Calculated properties

Al4GaAs5 in Imm2 by AM05 (remark: doubtful: it includes the strain energy of another functional's geometry) -> ΔEf -0.38 eV/atom
hexagonal ordered LaZn0.5Cd1.5 in P-6m2, hexagonal by HSE -> ΔEf -0.39 eV/atom
orthorhombic ordered BeTe0.25Se0.75 in Amm2, orthorhombic by GGA-PBEsol -> ΔEf -0.60 eV/atom
Rb3KTe2 in P-4m2 by r²SCAN -> ΔEf -1.21 eV/atom
monoclinic ZrTe2Se in P2_1/m, monoclinic by r²SCAN+D3(BJ)-ATM -> ΔEf -0.97 eV/atom
TiNH in F-43m by GGA-PBEsol -> ΔEf -0.97 eV/atom
monoclinic Au3Rb2KCs3I3 in Cm, monoclinic by DFT-LDA (remark: doubtful: it includes the strain energy of another functional's geometry) -> ΔEf -0.88 eV/atom
hexagonal AlCuNiZr in P-6m2, hexagonal by HSE -> ΔEf -0.50 eV/atom
Ta3Ir in Pm-3n by GGA-PBEsol -> ΔEf -0.48 eV/atom
marcasite-type ruthenium diantimonide by DFT-LDA (remark: doubtful: it includes the strain energy of another functional's geometry) -> ΔEf -0.23 eV/atom [measured: formation enthalpy = -50.4 kJ/mol (give or take 0.016, by direct synthesis calorimetry)]
Al4BP5 in R3m by PET-OMAD-S (machine-learned potential) -> ΔEf -0.38 eV/atom
tetragonal In2ZrSi in I4/mmm, tetragonal by PBEsol+SOC (remark: doubtful: it includes the strain energy of another functional's geometry) -> ΔEf -0.26 eV/atom